Simulation summary

Task: estimate the EAM (force field) result for ZrAu2Al (P63/mmc) (-1.6% biaxial strain in the (0001) plane).
Answer: volume 20 Å³ per atom

Task: estimate the SevenNet-0 (machine-learned potential) result for VAg$_{5}$ (#10).
Answer: volume 17 Å³ per atom

Task: estimate the r²SCAN result for Cr$_{6}$InSi (#200).
Answer: volume 12 Å³ per atom

Task: estimate the GGA-PBEsol result for Pd12InSn2 (I4/m).
Answer: volume 15 Å³ per atom

Task: estimate the GGA-PBEsol result for CrInF$_{6}$ (#148).
Answer: volume 13 Å³ per atom

Q: What does PET-MAD-S 1.6 (machine-learned potential) give for Sn$_{3}$Ge$_{2}$ (#8)?
A: The volume is 24 Å³ per atom.

Task: estimate the PET-MAD-S 1.6 (machine-learned potential) result for BaAu (#62) (uniaxially strained by -0.75% along [010]).
Answer: volume 33 Å³ per atom
When unstrained BaAu (Pnma) is measured, the volume is 32.83 Å³/atom (diffraction).

Q: What does PET-OMat-S+D3(BJ) (machine-learned potential) give for C18H16Cl2N4Pd (P-1) (at 2 GPa)?
A: The volume is 9 Å³ per atom.
Measurements on C18H16Cl2N4Pd (P-1) at ambient pressure find a volume of 10.83 Å³/atom (293 K, diffraction).

Task: estimate the rev-vdW-DF2 result for Pb$_{2}$MnTe$_{4}$ (#166).
Answer: volume 31 Å³ per atom

Task: estimate the HISS result for L10 VRh (uniaxially strained by +1% along [100]).
Answer: volume 13 Å³ per atom
In the lab, unstrained VRh (P4/mmm) shows a volume of 13.58 Å³/atom (diffraction).

Q: What does HSE give for Cu$_{3}$AuIn$_{5}$Sn$_{3}$ (#8)?
A: The volume is 22 Å³ per atom.

Task: estimate the r2SCAN+SOC result for PdSe2 (Pa-3).
Answer: volume 20 Å³ per atom
When PdSe2 (Pbca) is measured, the volume is 21.20 Å³/atom (diffraction).

Q: What does HSE give for BaSb$_{3}$ (#14) ((001) biaxial strain, ε = -3.6%)?
A: The volume is 35 Å³ per atom.

Task: estimate the CHGNet 0.3.0 (machine-learned potential) result for RuK2F6 (No. 164).
Answer: volume 16 Å³ per atom

Task: estimate the rVV10 result for C12H12S4 (P21/c) (at 1 GPa) (remark: doubtful: the cell isn't fully relaxed).
Answer: volume 10 Å³ per atom
Experimentally, C12H12S4 (P21/c) at ambient pressure has a volume of 10.66 Å³/atom (296 K, diffraction).

Task: estimate the rVV10 result for C8H14O6Se2 (P-1).
Answer: volume 9 Å³ per atom

Task: estimate the GFN1-xTB (tight binding) result for In$_{3}$Al$_{2}$BP$_{6}$ (#156).
Answer: volume 22 Å³ per atom

Task: estimate the PET-OMAD-S (machine-learned potential) result for Cd$_{2}$HgS$_{3}$ (#156).
Answer: volume 25 Å³ per atom

Q: What does PET-OMat-S (machine-learned potential) give for Bi4SnSe4 (C2/m)?
A: The volume is 33 Å³ per atom.

Q: What does PET-OMAD-S (machine-learned potential) give for V$_{4}$Re$_{3}$ (#139)?
A: The volume is 14 Å³ per atom.

Q: What does MACE-MPA-0 (machine-learned potential) give for niobium pentoxide (#51) ((001) biaxial strain, ε = +1%)?
A: The volume is 13 Å³ per atom.
In the lab, unstrained Nb2O5 (C2/c) shows a volume of 11.91 Å³/atom (diffraction).

Task: estimate the GGA-PBEsol result for Ti7AlN2 (Fm-3m).
Answer: volume 14 Å³ per atom

Q: What does vdW-DF-cx give for In$_{5}$GaP$_{5}$As (#156)?
A: The volume is 26 Å³ per atom.

Task: estimate the PET-MAD-S 1.6 (machine-learned potential) result for Hg$_{2}$OS (#122).
Answer: volume 21 Å³ per atom

Q: What does GGA-PBEsol give for NpSn$_{3}$ (#123) ((100) biaxial strain, ε = +0.5%)?
A: The volume is 24 Å³ per atom.
In experiments on unstrained NpSn3 (Pm-3m), the volume is 24.77 Å³/atom (diffraction).

Task: estimate the HSE result for La$_{6}$GeTe$_{3}$S$_{2}$ (#12) (uniaxially strained by +1.2% along [010]).
Answer: volume 30 Å³ per atom

Task: estimate the HSE result for Ru$_{2}$PtAl$_{3}$ (#123).
Answer: volume 13 Å³ per atom

Task: estimate the MS-PBEl result for L12 VRh$_{3}$ ((001) biaxial strain, ε = -0.8%).
Answer: volume 13 Å³ per atom
As measured, unstrained VRh3 (Pm-3m) has a volume of 13.66 Å³/atom (diffraction).

Task: estimate the HSE result for GdAu$_{2}$Mg (#225).
Answer: volume 21 Å³ per atom

Q: What does r²SCAN give for BaCoZnAl (#160)?
A: The volume is 23 Å³ per atom.

Q: What does GGA-PBEsol give for FeCo$_{5}$Al$_{4}$ (#123) (at 5 gigapascals)?
A: The volume is 11 Å³ per atom.

Q: What does GGA-PBEsol give for Sc$_{2}$Hf$_{2}$Pd$_{9}$Pt$_{3}$ (#42)?
A: The volume is 15 Å³ per atom.